First-principles data

tetragonal Ni₆FeMn [P4/mmm] (under biaxial strain of +2.4% in the (001) plane) was studied in DFT-PBE, where its strain normal to the (001) plane equals -2.720 %.

Within DFT (r2SCAN), a sheet of NbSSe is found to have a density of states within about 0.2 eV of the Fermi level of 0.920 states/eV per atom and a mean in-plane Young's modulus of the sheet of 90.41 N/m.

Within GFN1-xTB (tight binding), monoclinic Ni₃PdSi₄ [Pm] ([001] axis strained by +3.6%, remaining dimensions unchanged) (remark: doubtful: it relaxed to a cell whose proportions differ from the given one's by over 8%) is found to have an energy relative to the unstrained cell of 7.173 meV/atom and a uniaxial stress, positive in tension of 4.076 GPa.

Within SCAN, orthorhombic Mo₂NbTi [Imm2] (uniaxial strain ∥ [100]: -0.8%) is found to have a density of states within about 0.2 eV of the Fermi level of 0.805 states/eV per atom and a mean Fermi velocity of 4.409 10⁵ m/s.

rhombohedral PbGeCSi [R3m] (pressurized to 8 GPa) was studied in revPBE, where its density of states within about 0.2 eV of the Fermi level equals 0.350 states/eV per atom and its mean Fermi velocity equals 9.649 10⁵ m/s.

monoclinic PtCo₂IrSi₄ [Pm] (same cell size and shape as IrCo₂NiSi₄) was studied in DFT (LDA), where its density of states within about 0.2 eV of the Fermi level equals 0.325 states/eV per atom.

Within DFT-PBEsol, cubic GaAg₂Sn [Fm3̄m] (pressurized to 12 GPa) is found to have a density of states within about 0.2 eV of the Fermi level of 0.399 states/eV per atom and a mean Fermi velocity of 12.00 10⁵ m/s.

2H-GaSb (uniaxial strain ∥ [112̄0]: -2.4%) was studied in SevenNet-l3i5 (machine-learned potential), where its lowest optical phonon at the zone centre (negative if imaginary) equals 42.43 cm⁻¹.

L10 PdPt (under biaxial strain of +1.5% in the (001) plane) was studied in DFT-PBE, where its volume equals 15.5 Å³ per atom.

rhombohedral AlCr₂VO₆ [R3] (under biaxial strain of +2% in the (0001) plane) was studied in DFT-PBE (remark: not the ground state), where its magnetic moment equals 0.80 μB per atom.

orthorhombic Cu₃Ba₂ScO₇ [Pmmm] (pressurized to 4 GPa) was studied in MACE-MPA-0 (machine-learned potential), where its volume equals 12.8 Å³ per atom.

tetragonal CaBGeC [P4/nmm] was studied in optB88-vdW (remark: doubtful), where its density of states within about 0.2 eV of the Fermi level equals 0.406 states/eV per atom.

tetragonal MoFeSr₃O₇ [I4mm] was studied in CHGNet 0.3.0 (machine-learned potential), where its volume equals 13.9 Å³ per atom.

CuAu-I ordered GaInAs₂ [P4̄m2] (uniaxial strain ∥ [110]: +3%) was studied in AM05, where its energy relative to the unstrained cell equals 4.202 meV/atom and its uniaxial stress, positive in tension equals 1.871 GPa.

Within DFT-PBE, tetragonal Zr₂SnCaO₆ [P4/mmm] is found to have an electron effective mass of 0.72 electron masses.

stannite SnZnCu₂Se₄ (under biaxial strain of +1.5% in the (001) plane) was studied in DFT-PBEsol, where its volume equals 23.6 Å³ per atom. When unstrained SnZnCu2Se4 (I-42m) is measured, the volume is 22.93 Å³/atom (diffraction).

Within DFT (r2SCAN), tetragonal Ru₉MoNb₂ [P4/mmm] (pressurized to 6 GPa) is found to have a change in volume of -1.914 %.

3R-WS₂ [R3m] (uniaxial strain ∥ [112̄0]: +1.6%) was studied in PBE+D3(BJ), where its calculated smallest direct gap equals 1.843 eV. Experiment gives unstrained WS2 (3R, R3m) a smallest direct gap of 2.06 eV (77 K, A exciton transition energy, exciton binding not added).

Within GFN1-xTB (tight binding), orthorhombic SnSi₅ [Imm2] is found to have a lowest optical phonon at the zone centre (negative if imaginary) of 73.41 cm⁻¹.

Within DFT-PBEsol, orthorhombic AlGa₇Sb₈ [Pmm2] ((001) biaxial strain, ε∥ = -2.4%, ε⊥ = 0) is found to have a mean distance to the nearest neighbour of 2.605 Å, a shortest distance from Sb to its first shell of neighbours of 2.602 Å and a longest distance from Sb to its first shell of neighbours of 2.623 Å.

rhombohedral Bi₂CoGeO₆ [R3] (under biaxial strain of -2.25% in the (0001) plane) was studied in DFT (LDA), where its density of states within about 0.2 eV of the Fermi level equals 0.634 states/eV per atom, its spin polarisation near the Fermi level equals -98.16 %, its largest spin moment on one atom equals 2.469 μB, its energy relative to the unstrained cell equals 12.00 meV/atom and its mean in-plane stress, positive in tension equals -7.104 GPa.

YScGa2O6 [P-3m1] (-3% biaxial strain in the (10-10) plane) was studied in DFT-PBEsol, where its volume equals 11.3 Å³ per atom.

Cd2Hg2ZnTe5 [R3m] (+1.5% biaxial strain in the (0001) plane) was studied in DFT-PBE, where its volume equals 35.8 Å³ per atom.

Within LAK, orthorhombic Zr₂HfSiO₈ [Amm2] (remark: doubtful: it includes the strain energy of another functional's geometry) is found to have a formation energy of -3.37 eV per atom.

Al2Ga2SiO8 [C2/m] (-0.8% uniaxial strain along [100]) was studied in DFT-PBEsol, where its volume equals 9.9 Å³ per atom.

Within DFT (r2SCAN), tetragonal TiHfO₄ [I4̄m2] is found to have a volume of 12.8 Å³ per atom.

hexagonal Cs₂Se [P6₃/mmc] was studied in DFT-PBE, where its formation energy equals -1.01 eV per atom.

monoclinic Ti₃SiO₈ [P2/m] was studied in DFT-PBEsol, where its calculated smallest direct gap equals 1.415 eV.

hexagonal Pb₃BPO₃ [P6₃/mmc] was studied in r2SCAN+rVV10, where its formation energy equals -1.24 eV per atom.

Sb2Se3 [Pnma] (-4.5% uniaxial strain along [001]) was studied in PBE+D3(BJ), where its hole mass (harmonic mean over directions) equals 0.335 m_e, its energy relative to the unstrained cell equals 8.452 meV/atom and its uniaxial stress, positive in tension equals -2.236 GPa.

Within CHGNet 0.3.0+D3(BJ) (machine-learned potential), CdI2-type MgI₂ [P3̄m1] (under biaxial strain of +2.4% in the (0001) plane) is found to have a lowest optical phonon at the zone centre (negative if imaginary) of 35.56 cm⁻¹.

V2Te3 [R-3] was studied in DFT-PBE, where its magnetic moment equals 0.81 μB per atom.